First-principles data

M'-YTaO4 (P2/c), Bi substituting for Ta, 1 in 4 by DD-r²SCANH → theoretical largest Eg near the Fermi energy 4.972 eV, theoretical occupied-unoccupied gap 4.972 eV [experimental value: YTaO4 (P2/c): optical gap = 5.1 eV (at an unstated temperature, from absorption and luminescence, on a powder)]
Cd3HgTe4 (I-42m) by r²SCAN → theoretical largest Eg near the Fermi energy 0.718 eV, theoretical occupied-unoccupied gap 0.718 eV [experimental value: Cd0.75Hg0.25Te (alloy, F-43m): optical gap = 1.03 eV (film, electrodeposited, annealed at 300 C, optical absorption)]